Q: What does HSE03 give for AsB3Ga2N4 (Imm2)?
A: The computed lowest direct band-gap energy E_dir is 1.210 eV.

Q: What does HSE06@PBE give for ordered Ga0.5Al0.5N (P-6m2)?
A: The computed lowest direct band-gap energy E_dir is 3.097 eV.

Q: What does HSE06@PBE give for LaRbS2 (R-3m) (+1% (0001) biaxial strain)?
A: The computed lowest direct band-gap energy E_dir is 3.885 eV.

Q: What does LDA give for ordered Sn0.25Ge0.5Si0.25O2 (P2)?
A: The computed lowest direct band-gap energy E_dir is 1.750 eV.

Q: What does B3PW91 give for GeO3Ti (P4mm)?
A: The computed lowest direct band-gap energy E_dir is 4.309 eV.

Q: What does PBE+rVV10L give for ordered GaTe0.25Se0.75 (P3m1) (-1.2% uniaxial deformation along [11-20])?
A: The computed lowest direct band-gap energy E_dir is 0.523 eV.

Task: estimate the r2SCAN result for AgIn5Te8 (C2).
Answer: computed lowest direct band-gap energy E_dir 0.503 eV
Experimentally, AgIn5Te8 (alloy, I-42m) has a band gap of 0.99 eV (UV-vis absorption).

Task: estimate the PBEsol result for ZnSiO3 (Imm2) (-1.2% uniaxial strain along [100]).
Answer: computed lowest direct band-gap energy E_dir 2.453 eV